{"compound": "Li₂ZrN₂", "space_group": "P-3m1, no. 164", "method": "r²SCAN", "bulk modulus B0 [GPa]": 143}
{"compound": "Ir₂TaSi", "space_group": "Pnma, no. 62", "method": "r²SCAN", "formation energy per atom [eV atom⁻¹]": -0.69}
{"compound": "LuAgO2", "space_group": "P63/mmc", "method": "r²SCANh", "calculated band gap [eV]": 3.34}
{"compound": "CsLuSeBr₂", "space_group": "Pnma, no. 62", "method": "HSE06", "calculated band gap [eV]": 3.84}
{"compound": "Cs2NaSb", "space_group": "P63/mmc", "method": "BEEF-vdW", "net magnetic moment μ [μ_B/atom]": 0.00}
{"compound": "Bi₂Se₃", "space_group": "Pnma, no. 62", "method": "HSE06+D3", "average volume per atom [A^3/atom]": 26.7, "experimental value": "volume = 28.11 Å³/atom (diffraction)"}
{"compound": "LiTaS3", "space_group": "Cmcm", "method": "r²SCAN", "formation energy per atom [eV atom⁻¹]": -1.21}
{"compound": "LaYS₄", "space_group": "P2₁, no. 4", "method": "r²SCAN+rVV10", "formation energy per atom [eV atom⁻¹]": -2.10}
{"compound": "Hg₄CdO₅", "space_group": "C2, no. 5", "method": "HSE06+D3", "calculated direct band gap [eV]": 1.69}
{"compound": "NiCuAl2", "space_group": "Fm-3m", "method": "PBE", "formation energy per atom [eV atom⁻¹]": -0.44}
{"compound": "Zr₄NiZn", "space_group": "I422, no. 97", "method": "r²SCAN", "net magnetic moment μ [μ_B/atom]": 0.00}
{"compound": "CrRuO₄", "space_group": "I4₁md, no. 109", "method": "r²SCAN", "net magnetic moment μ [μ_B/atom]": 0.37}
{"compound": "Li₂BiO₃", "space_group": "C2, no. 5", "method": "r²SCAN", "crystal density [g/cm³]": 6.61, "decomposition energy (negative if stable) [meV per atom]": 49, "cohesive energy of the solid [eV atom⁻¹]": 3.93}
{"compound": "Sb₃O₇(OH)", "space_group": "P1, no. 1", "method": "LDA", "crystal density [g/cm³]": 6.29}
{"compound": "Cs₂AgCoI₆", "space_group": "Fm-3m, no. 225", "system": "nonmagnetic calculation", "method": "r²SCAN", "average volume per atom [A^3/atom]": 37.0}
{"compound": "CsNaBe₂F₆", "space_group": "P2₁, no. 4", "method": "r²SCAN", "calculated band gap [eV]": 7.43}